Formula & Symmetry & Case & expt. & Theory & Remark & Result \\
\hline
Zr4GaN3 & Pm-3m, #221 & - & - & SCAN & - & density of electronic states g(E) within roughly 0.2 eV on either side of the Fermi level 0.355 states/eV per atom \\
Ta2VFe3 & R-3m & - & - & r2SCAN+rVV10 & doubtful & computed VBM–CBM gap 0.0 eV \\
HfTi3P4 & Pm-3m, #221 & - & - & r2SCAN & - & cell volume per atom 16 Å³/atom \\
TiNbAl & P63/mmc, #194 & - & - & rev-vdW-DF2 & - & density of electronic states g(E) within roughly 0.2 eV on either side of the Fermi level 0.477 states/eV per atom; Voigt–Reuss–Hill shear modulus 75.41 GPa; isotropic Young's modulus in the Voigt–Reuss–Hill (VRH) scheme 191.9 GPa; second-order elastic constant C11 252.0 GPa; second-order elastic constant C12 104.4 GPa; second-order elastic constant C13 61.50 GPa \\
SnC2N2Te2 & P-1, #2 & - & - & r2SCAN+rVV10 & - & hole effective mass (harmonic mean over directions) 0.505 m_e \\
Pb3CdSe2Te2 & R3m & on the lattice of Hg3CdSe2Te2 & - & r2SCAN & - & minimum optical phonon frequency ω_min at the Γ point (imaginary modes negative) -40.63 1/cm \\
AgAl & Pnma & - & AgAl (R-3m): volume = 17.18 Å³/atom (diffraction) & vdW-DF & - & cell volume per atom 19 Å³/atom \\
Ti4MoWC4 & Pm, #6 & +1.5% biaxial strain in (001), no Poisson relaxation & - & HSE06 & - & computed VBM–CBM gap 0.0 eV \\